When Ge1 Rh1 Te3 [R$\bar{3}$, rhombohedral] is calculated with r2SCAN+rVV10, the B/G is 1.85, the compressional wave velocity is 3.04 km s⁻¹, the transverse wave speed c$_{T}$ is 1.70 km s⁻¹, the average sound velocity is 1.90 km s⁻¹, the Debye temperature θ$_{D}$ is 189 K and the theoretical minimum κ$_{L}$ is 0.40 W/(m K). When In2 Mg2 Rh3 [R$\bar{3}$m, rhombohedral] is calculated with r2SCAN (remark: metallic, and in good metals electrons carry most of the heat), the B/G is 2.50, the compressional wave velocity is 4.69 km s⁻¹, the transverse wave speed c$_{T}$ is 2.40 km s⁻¹, the average sound velocity is 2.68 km s⁻¹, the Debye temperature θ$_{D}$ is 307 K and the theoretical minimum κ$_{L}$ is 0.78 W/(m K). We ran r2SCAN+rVV10 on Ba5Ga4Te4S7 [Imm2] and found that its B/G is 2.12, its compressional wave velocity is 3.65 km s⁻¹, its transverse wave speed c$_{T}$ is 1.97 km s⁻¹, its average sound velocity is 2.19 km s⁻¹, its Debye temperature θ$_{D}$ is 212 K and its theoretical minimum κ$_{L}$ is 0.44 W/(m K). When BaBi2S4 [Cc] is calculated with r2SCAN+rVV10, the B/G is 1.98, the compressional wave velocity is 2.80 km s⁻¹, the transverse wave speed c$_{T}$ is 1.54 km s⁻¹, the average sound velocity is 1.72 km s⁻¹, the Debye temperature θ$_{D}$ is 170 K and the theoretical minimum κ$_{L}$ is 0.36 W/(m K). We ran r2SCAN on Ni2RhSi4 [R-3m] (remark: metallic, and in good metals electrons carry most of the heat) and found that its B/G is 2.49, its compressional wave velocity is 6.81 km s⁻¹, its transverse wave speed c$_{T}$ is 3.49 km s⁻¹, its average sound velocity is 3.91 km s⁻¹, its Debye temperature θ$_{D}$ is 490 K and its theoretical minimum κ$_{L}$ is 1.4 W/(m K). When Ti6RhZn5 [Immm] is calculated with r2SCAN (remark: metallic, and in good metals electrons carry most of the heat), the B/G is 2.68, the compressional wave velocity is 5.38 km s⁻¹, the transverse wave speed c$_{T}$ is 2.69 km s⁻¹, the average sound velocity is 3.01 km s⁻¹, the Debye temperature θ$_{D}$ is 362 K and the theoretical minimum κ$_{L}$ is 0.97 W/(m K). When Ca1 O6 Ta2 [P$\bar{3}$1m, trigonal] is calculated with r2SCAN, the B/G is 2.08, the compressional wave velocity is 5.23 km s⁻¹, the transverse wave speed c$_{T}$ is 2.83 km s⁻¹, the average sound velocity is 3.16 km s⁻¹, the Debye temperature θ$_{D}$ is 397 K and the theoretical minimum κ$_{L}$ is 1.1 W/(m K). We ran r2SCAN on Ag1 Au2 V1 [P4/mmm, tetragonal] (remark: metallic, and in good metals electrons carry most of the heat) and found that its B/G is 3.01, its compressional wave velocity is 3.70 km s⁻¹, its transverse wave speed c$_{T}$ is 1.77 km s⁻¹, its average sound velocity is 2.00 km s⁻¹, its Debye temperature θ$_{D}$ is 232 K and its theoretical minimum κ$_{L}$ is 0.62 W/(m K). When Ag3 Cr1 O6 [Cmc2$_{1}$, orthorhombic] is calculated with r2SCAN (remark: metallic, and in good metals electrons carry most of the heat), the B/G is 2.76, the compressional wave velocity is 3.65 km s⁻¹, the transverse wave speed c$_{T}$ is 1.80 km s⁻¹, the average sound velocity is 2.02 km s⁻¹, the Debye temperature θ$_{D}$ is 251 K and the theoretical minimum κ$_{L}$ is 0.70 W/(m K). We ran r2SCAN+U on Cr1 Mg1 O8 P2 Sr1 [P$\bar{1}$, triclinic] and found that its B/G is 1.86, its compressional wave velocity is 6.36 km s⁻¹, its transverse wave speed c$_{T}$ is 3.56 km s⁻¹, its average sound velocity is 3.96 km s⁻¹, its Debye temperature θ$_{D}$ is 517 K and its theoretical minimum κ$_{L}$ is 1.4 W/(m K). When Al1 Ce2 Ge6 [C2/m, monoclinic] is calculated with r2SCAN (remark: metallic, and in good metals electrons carry most of the heat), the B/G is 1.57, the compressional wave velocity is 4.60 km s⁻¹, the transverse wave speed c$_{T}$ is 2.70 km s⁻¹, the average sound velocity is 3.00 km s⁻¹, the Debye temperature θ$_{D}$ is 322 K and the theoretical minimum κ$_{L}$ is 0.72 W/(m K). When CaFe2O4-type NaRu$_{2}$O$_{4}$ is calculated with r2SCAN (remark: metallic, and in good metals electrons carry most of the heat), the B/G is 2.47, the compressional wave velocity is 6.44 km s⁻¹, the transverse wave speed c$_{T}$ is 3.30 km s⁻¹, the average sound velocity is 3.70 km s⁻¹, the Debye temperature θ$_{D}$ is 501 K and the theoretical minimum κ$_{L}$ is 1.5 W/(m K). When Fe2 Pt5 Rh2 [Fmmm, orthorhombic] is calculated with r2SCAN (remark: metallic, and in good metals electrons carry most of the heat), the B/G is 2.50, the compressional wave velocity is 4.75 km s⁻¹, the transverse wave speed c$_{T}$ is 2.43 km s⁻¹, the average sound velocity is 2.72 km s⁻¹, the Debye temperature θ$_{D}$ is 333 K and the theoretical minimum κ$_{L}$ is 0.90 W/(m K). We ran r2SCAN on Co1 Fe6 Ge1 [R$\bar{3}$m, rhombohedral] (remark: metallic, and in good metals electrons carry most of the heat) and found that its B/G is 2.42, its compressional wave velocity is 5.66 km s⁻¹, its transverse wave speed c$_{T}$ is 2.92 km s⁻¹, its average sound velocity is 3.27 km s⁻¹, its Debye temperature θ$_{D}$ is 428 K and its theoretical minimum κ$_{L}$ is 1.2 W/(m K). We ran r2SCAN on Pr1 Sc1 Si1 [I4/mmm, tetragonal] (remark: metallic, and in good metals electrons carry most of the heat) and found that its B/G is 1.47, its compressional wave velocity is 5.31 km s⁻¹, its transverse wave speed c$_{T}$ is 3.17 km s⁻¹, its average sound velocity is 3.51 km s⁻¹, its Debye temperature θ$_{D}$ is 357 K and its theoretical minimum κ$_{L}$ is 0.76 W/(m K). When Cu3ZnCr8Se16 [R3m] is calculated with r2SCAN (remark: metallic, and in good metals electrons carry most of the heat), the B/G is 2.64, the compressional wave velocity is 4.59 km s⁻¹, the transverse wave speed c$_{T}$ is 2.30 km s⁻¹, the average sound velocity is 2.58 km s⁻¹, the Debye temperature θ$_{D}$ is 282 K and the theoretical minimum κ$_{L}$ is 0.69 W/(m K). When Mo5 Ta2 [R$\bar{3}$m, rhombohedral] is calculated with r2SCAN (remark: metallic, and in good metals electrons carry most of the heat), the B/G is 2.28, the compressional wave velocity is 5.73 km s⁻¹, the transverse wave speed c$_{T}$ is 3.02 km s⁻¹, the average sound velocity is 3.37 km s⁻¹, the Debye temperature θ$_{D}$ is 397 K and the theoretical minimum κ$_{L}$ is 1.0 W/(m K). When Al3 Co1 Hf2 [P6$_{3}$/mmc, hexagonal] is calculated with r2SCAN (remark: metallic, and in good metals electrons carry most of the heat), the B/G is 1.30, the compressional wave velocity is 5.71 km s⁻¹, the transverse wave speed c$_{T}$ is 3.51 km s⁻¹, the average sound velocity is 3.88 km s⁻¹, the Debye temperature θ$_{D}$ is 457 K and the theoretical minimum κ$_{L}$ is 1.1 W/(m K). When Ti3Mn2Ir [P4/mmm] is calculated with r2SCAN (remark: metallic, and in good metals electrons carry most of the heat), the B/G is 2.26, the compressional wave velocity is 5.54 km s⁻¹, the transverse wave speed c$_{T}$ is 2.92 km s⁻¹, the average sound velocity is 3.27 km s⁻¹, the Debye temperature θ$_{D}$ is 407 K and the theoretical minimum κ$_{L}$ is 1.1 W/(m K). When Ti6Ir5Zn [C2/m] is calculated with r2SCAN (remark: metallic, and in good metals electrons carry most of the heat), the B/G is 2.87, the compressional wave velocity is 5.12 km s⁻¹, the transverse wave speed c$_{T}$ is 2.50 km s⁻¹, the average sound velocity is 2.80 km s⁻¹, the Debye temperature θ$_{D}$ is 339 K and the theoretical minimum κ$_{L}$ is 0.93 W/(m K). When Bi3 Ca2 In3 [Pmmm, orthorhombic] is calculated with r2SCAN+rVV10 (remark: metallic, and in good metals electrons carry most of the heat), the B/G is 3.73, the compressional wave velocity is 2.78 km s⁻¹, the transverse wave speed c$_{T}$ is 1.23 km s⁻¹, the average sound velocity is 1.39 km s⁻¹, the Debye temperature θ$_{D}$ is 136 K and the theoretical minimum κ$_{L}$ is 0.31 W/(m K). We ran r2SCAN on Co2 Fe1 W1 [P4/mmm, tetragonal] (remark: metallic, and in good metals electrons carry most of the heat) and found that its B/G is 2.15, its compressional wave velocity is 5.77 km s⁻¹, its transverse wave speed c$_{T}$ is 3.09 km s⁻¹, its average sound velocity is 3.45 km s⁻¹, its Debye temperature θ$_{D}$ is 454 K and its theoretical minimum κ$_{L}$ is 1.3 W/(m K). When Hg1 Mg2 S4 Zn1 [I$\bar{4}$2m, tetragonal] is calculated with r2SCAN, the B/G is 2.87, the compressional wave velocity is 4.78 km s⁻¹, the transverse wave speed c$_{T}$ is 2.33 km s⁻¹, the average sound velocity is 2.62 km s⁻¹, the Debye temperature θ$_{D}$ is 276 K and the theoretical minimum κ$_{L}$ is 0.66 W/(m K). When Hf5 Zr1 [P$\bar{6}$2m, hexagonal] is calculated with r2SCAN (remark: metallic, and in good metals electrons carry most of the heat), the B/G is 1.86, the compressional wave velocity is 3.92 km s⁻¹, the transverse wave speed c$_{T}$ is 2.19 km s⁻¹, the average sound velocity is 2.44 km s⁻¹, the Debye temperature θ$_{D}$ is 257 K and the theoretical minimum κ$_{L}$ is 0.58 W/(m K). We ran r2SCAN on Cd1 P2 [P2$_{1}$/c, monoclinic] and found that its B/G is 2.11, its compressional wave velocity is 4.87 km s⁻¹, its transverse wave speed c$_{T}$ is 2.62 km s⁻¹, its average sound velocity is 2.93 km s⁻¹, its Debye temperature θ$_{D}$ is 304 K and its theoretical minimum κ$_{L}$ is 0.69 W/(m K). We ran r2SCAN on La1 Pt4 Zn1 [Cmmm, orthorhombic] (remark: metallic, and in good metals electrons carry most of the heat) and found that its B/G is 2.98, its compressional wave velocity is 4.05 km s⁻¹, its transverse wave speed c$_{T}$ is 1.95 km s⁻¹, its average sound velocity is 2.19 km s⁻¹, its Debye temperature θ$_{D}$ is 248 K and its theoretical minimum κ$_{L}$ is 0.64 W/(m K). We ran r2SCAN+rVV10 on Se2 Ta1 [R$\bar{3}$m, rhombohedral] (remark: metallic, and in good metals electrons carry most of the heat) and found that its B/G is 1.73, its compressional wave velocity is 3.00 km s⁻¹, its transverse wave speed c$_{T}$ is 1.71 km s⁻¹, its average sound velocity is 1.90 km s⁻¹, its Debye temperature θ$_{D}$ is 201 K and its theoretical minimum κ$_{L}$ is 0.45 W/(m K). Experiment gives Se2 Ta1 (1T, commensurate CDW (star-of-David), triclinic AC stacking, P-1) a Debye temperature of 206 K (single crystal, calorimetric, specific heat). We ran r2SCAN on Ni1 Zr4 [P$\bar{1}$, triclinic] (remark: metallic, and in good metals electrons carry most of the heat) and found that its B/G is 3.70, its compressional wave velocity is 4.50 km s⁻¹, its transverse wave speed c$_{T}$ is 2.01 km s⁻¹, its average sound velocity is 2.26 km s⁻¹, its Debye temperature θ$_{D}$ is 246 K and its theoretical minimum κ$_{L}$ is 0.63 W/(m K). We ran r2SCAN+U on ZnCo(HPO3)2·5H2O [P-1] and found that its B/G is 2.48, its compressional wave velocity is 4.27 km s⁻¹, its transverse wave speed c$_{T}$ is 2.19 km s⁻¹, its average sound velocity is 2.45 km s⁻¹, its Debye temperature θ$_{D}$ is 340 K and its theoretical minimum κ$_{L}$ is 1.0 W/(m K). When Fe1 Ru1 V6 [Pm$\bar{3}$, cubic] is calculated with r2SCAN (remark: metallic, and in good metals electrons carry most of the heat), the B/G is 2.41, the compressional wave velocity is 6.59 km s⁻¹, the transverse wave speed c$_{T}$ is 3.41 km s⁻¹, the average sound velocity is 3.81 km s⁻¹, the Debye temperature θ$_{D}$ is 483 K and the theoretical minimum κ$_{L}$ is 1.4 W/(m K). We ran r2SCAN+rVV10 on cubic K3Sb [Fm-3m] and found that its B/G is 1.82, its compressional wave velocity is 3.21 km s⁻¹, its transverse wave speed c$_{T}$ is 1.81 km s⁻¹, its average sound velocity is 2.01 km s⁻¹, its Debye temperature θ$_{D}$ is 180 K and its theoretical minimum κ$_{L}$ is 0.34 W/(m K). We ran r2SCAN on Ca3Lu4O9 [R3] and found that its B/G is 2.46, its compressional wave velocity is 5.44 km s⁻¹, its transverse wave speed c$_{T}$ is 2.79 km s⁻¹, its average sound velocity is 3.13 km s⁻¹, its Debye temperature θ$_{D}$ is 383 K and its theoretical minimum κ$_{L}$ is 1.0 W/(m K).